Computed values

- Ga9Zn2Ca3 (C2/m, monoclinic): HSE06 electronic DOS in a window of about ±0.4 eV centered on the Fermi energy 0.288 states/eV per atom
- Mo3TiS6Te2 (P1, triclinic), neutral Mo vacancy (site 3 of 3), 24-atom supercell: r²SCAN+D3(BJ) (remark: doubtful: the cell, or its vacuum, may be too small for this result) electronic DOS in a window of about ±0.4 eV centered on the Fermi energy 0.519 states/eV per atom
- NiPt3Ca2Si4 (P-4m2, tetragonal), neutral Pt vacancy (4-fold site), 30-atom supercell: AM05 electronic DOS in a window of about ±0.4 eV centered on the Fermi energy 0.468 states/eV per atom
- Mo2Rh4CoNi (Ima2): HSE06 electronic DOS in a window of about ±0.4 eV centered on the Fermi energy 0.460 states/eV per atom, spin polarization near the Fermi level 6.68 %, max. atomic spin moment ms 2.200 μ_B
- rhodplumsite (Pb2Rh3S2), In-for-Pb substitution (6-fold site), on 1 of 8 sublattice sites: optB86b-vdW (remark: doubtful: the average over energy may be far from the value at the Fermi level itself, and can even change the other way) electronic DOS in a window of about ±0.4 eV centered on the Fermi energy 0.467 states/eV per atom
- MnCoAl12 (Amm2), neutral Al vacancy (next to 9 Al and 2 Mn), 28-atom cell: r2SCAN electronic DOS in a window of about ±0.4 eV centered on the Fermi energy 0.345 states/eV per atom
- Ca5Ge3 (I4/mcm, tetragonal): r2SCAN electronic DOS in a window of about ±0.4 eV centered on the Fermi energy 0.473 states/eV per atom
- BiRh2MgO6 (R3, rhombohedral), neutral O vacancy (3-fold site), 40-atom supercell: HSE06 (remark: doubtful: the average over energy may be far from the value at the Fermi level itself, and can even change the other way) electronic DOS in a window of about ±0.4 eV centered on the Fermi energy 0.206 states/eV per atom
- InAu5 (R32, rhombohedral): TPSS (remark: doubtful) electronic DOS in a window of about ±0.4 eV centered on the Fermi energy 0.323 states/eV per atom
- Ag2Ba4O (P2_1/m, monoclinic): HSE06 electronic DOS in a window of about ±0.4 eV centered on the Fermi energy 0.580 states/eV per atom
- VCr4Te8 (P-3m1, trigonal), Se-for-Te substitution (3-fold site), on 1 of 16 sublattice sites: HSE06 electronic DOS in a window of about ±0.4 eV centered on the Fermi energy 0.267 states/eV per atom, spin polarization near the Fermi level 40.88 %, total spin magnetic moment of the cell 27.17 μ_B, max. atomic spin moment ms 3.563 μ_B
- SnNiSb (Pmn2_1, orthorhombic), Co-for-Ni substitution, on 1 of 8 sublattice sites: HSE06 electronic DOS in a window of about ±0.4 eV centered on the Fermi energy 0.276 states/eV per atom
- Hf6NS (P-31c, trigonal): PBEsol electronic DOS in a window of about ±0.4 eV centered on the Fermi energy 0.521 states/eV per atom
- Al5CuCo4 (P4/mmm, tetragonal): BEEF-vdW electronic DOS in a window of about ±0.4 eV centered on the Fermi energy 0.431 states/eV per atom
- Cu6YO8Cl (Fm-3m, cubic): SG4 electronic DOS in a window of about ±0.4 eV centered on the Fermi energy 0.478 states/eV per atom
- AgPd9Zr2 (P4/mmm, tetragonal), Co-for-Pd substitution (site 3 of 4), on 1 of 18 sublattice sites: GAM electronic DOS in a window of about ±0.4 eV centered on the Fermi energy 0.574 states/eV per atom, spin polarization near the Fermi level -28.00 %, total spin magnetic moment of the cell 1.601 μ_B, max. atomic spin moment ms 1.605 μ_B
- Al8Ni3 (C2/m, monoclinic), Cu-for-Ni substitution (next to 12 Al), on 1 of 9 sublattice sites: PBEsol electronic DOS in a window of about ±0.4 eV centered on the Fermi energy 0.464 states/eV per atom
- Mo5WTa (I4mm, tetragonal), Ti-for-Mo substitution (site 1 of 5), on 1 of 25 sublattice sites: r²SCAN+D3(BJ) electronic DOS in a window of about ±0.4 eV centered on the Fermi energy 0.476 states/eV per atom
- NiPdCo3 (Cmcm, orthorhombic): PBEsol electronic DOS in a window of about ±0.4 eV centered on the Fermi energy 0.994 states/eV per atom, spin polarization near the Fermi level -59.10 %, max. atomic spin moment ms 1.801 μ_B
- TaSn2 (P3112): r2SCAN electronic DOS in a window of about ±0.4 eV centered on the Fermi energy 0.400 states/eV per atom
- Cu6Pd6Ca (C2/m, monoclinic): HSE03 electronic DOS in a window of about ±0.4 eV centered on the Fermi energy 0.226 states/eV per atom
- ordered In0.5Ga0.5S (I4/mcm, tetragonal), Si-for-Ga substitution, on 1 of 8 sublattice sites: r²SCAN+D4 electronic DOS in a window of about ±0.4 eV centered on the Fermi energy 0.049 states/eV per atom
- CuAl2-type diiron boride: optB88-vdW+U electronic DOS in a window of about ±0.4 eV centered on the Fermi energy 0.315 states/eV per atom, spin polarization near the Fermi level -6.81 %, max. atomic spin moment ms 2.791 μ_B; vs measured: ordered moment = 1.9 μB (tetragonal CuAl2-type, for Fe)
- Ir6CrV (P-6m2, hexagonal), neutral vanadium antisite on the Ir site (site 1 of 2), 24-atom supercell: HSE06 electronic DOS in a window of about ±0.4 eV centered on the Fermi energy 0.492 states/eV per atom
- GaEuGe (P6_3/mmc, hexagonal): PBEsol electronic DOS in a window of about ±0.4 eV centered on the Fermi energy 2.074 states/eV per atom, spin polarization near the Fermi level 86.65 %, max. atomic spin moment ms 6.773 μ_B
- InAu5Mn (P4/mmm, tetragonal), neutral In vacancy, 28-atom supercell: r2SCAN electronic DOS in a window of about ±0.4 eV centered on the Fermi energy 0.365 states/eV per atom, total spin magnetic moment of the cell 18.73 μ_B, max. atomic spin moment ms 4.480 μ_B
- NbBSe (R-3m, rhombohedral), neutral Se vacancy, 24-atom supercell: LDA electronic DOS in a window of about ±0.4 eV centered on the Fermi energy 0.263 states/eV per atom
- Ga2InPd8 (Immm, orthorhombic): r²SCAN+rVV10 electronic DOS in a window of about ±0.4 eV centered on the Fermi energy 0.372 states/eV per atom
- VNb2TaN4 (P-6m2, hexagonal): HSE06 (remark: doubtful: the average over energy may be far from the value at the Fermi level itself, and can even change the other way) electronic DOS in a window of about ±0.4 eV centered on the Fermi energy 0.057 states/eV per atom
- W3TaS2Se6 (Pmm2, orthorhombic), neutral W vacancy (site 2 of 3), 24-atom supercell: vdW-DF2 electronic DOS in a window of about ±0.4 eV centered on the Fermi energy 0.291 states/eV per atom
- CuAg2Au5 (C2/m, monoclinic), neutral Cu vacancy, 32-atom supercell: vdW-DF electronic DOS in a window of about ±0.4 eV centered on the Fermi energy 0.271 states/eV per atom
- GaMn2W (Fm-3m, cubic), neutral Mn antisite on the Ga site, 32-atom supercell: r2SCAN electronic DOS in a window of about ±0.4 eV centered on the Fermi energy 0.546 states/eV per atom, spin polarization near the Fermi level -12.21 %, total spin magnetic moment of the cell 46.42 μ_B, max. atomic spin moment ms 3.879 μ_B